Computed values

| compound | symmetry | system | method | result | experiment |
|---|---|---|---|---|---|
| Ga4PAs3 | P-43m | - | DFT-PBEsol | volume 22.0 Å3/atom | - |
| GaP | - | - | RPBE | B0 71 GPa | bulk modulus = 88.3 GPa |
| CdSnO2 | P2_1/m | external pressure of 6 GPa | HSE06@PBE | calculated Eg^dir 1.288 eV | - |
| FeB | Pnma | - | DFT-r2SCAN | density of states within about 0.2 eV of the Fermi energy 0.604 states/eV per atom; spin polarization ratio near the Fermi energy -32.26 %; highest spin moment of any atom 1.891 μ_B | ordered moment = 1.1 μB (for Fe, 4 K, magnetisation) |
| lanarkite (Pb2SO5) | - | - | DFT-PBEsol | average electron effective mass 0.57 m_e | - |
| PbZn2N2 | P-3m1 | - | DFT-PBEsol | volume 13.9 Å3/atom | - |
| Hg3AsSe4I | - | nanosheet, +0.5% in-plane biaxial strain | HSE06@PBE | calculated energy band gap 2.71 eV | - |
| Fe4Ir2PtNi | C2/m | - | DFT-PBE | ρ 13.80 g/cm3; average distance from each atom to its closest neighbor 2.597 Å; cell parameter a 9.078 Å; length of lattice vector b 5.303 Å; lattice parameter c 4.536 Å; conventional unit-cell parameter β 108.3 ° | - |